* SnSi₅ (space group P3m1, No. 156): PBEsol unit-cell edge length a 3.972 Å, lattice parameter c 9.745 Å
* manganese(II) titanate (space group R3c, No. 161): PBEsol unit-cell edge length a 5.103 Å, lattice parameter c 13.82 Å; vs experiment: a = 5.205, c = 13.7 Å
* Sn2SH2 (space group C2/m), F substituting for S, 1 in 6: rev-vdW-DF2 unit-cell edge length a 9.000 Å, unit-cell parameter b 7.518 Å, lattice parameter c 5.479 Å, average distance from the dopant site to its 14 nearest neighbors 3.023 Å, change in average atomic volume -1.958 %
* Hf2CSn MAX phase (space group P63/mmc), Zr substituting for Hf, 6.25% Zr: r²SCAN (remark: doubtful: differences from other cells or methods may come from unequal k-meshes, smearings or other settings) unit-cell edge length a 3.330 Å, lattice parameter c 14.44 Å, change in average atomic volume 0.383 %
* Ga₂SeS (space group R3m, No. 160): PBE+D3(BJ) unit-cell edge length a 3.696 Å, lattice parameter c 23.49 Å
* indium (space group R-3m, No. 166): PBE unit-cell edge length a 3.441 Å, lattice parameter c 8.045 Å
* NaSbSeTe (space group Pmn2₁, No. 31): PBE+D3(BJ) unit-cell edge length a 4.243 Å, unit-cell parameter b 12.44 Å, lattice parameter c 4.249 Å
* Co₂FeB (space group Pnma, No. 62), Mn_Fe, dopant: Mn, 12.5%: PBEsol unit-cell edge length a 5.221 Å, unit-cell parameter b 6.476 Å, lattice parameter c 4.348 Å, average distance from the dopant site to its 2 nearest neighbors 2.118 Å, change in average atomic volume 0.330 %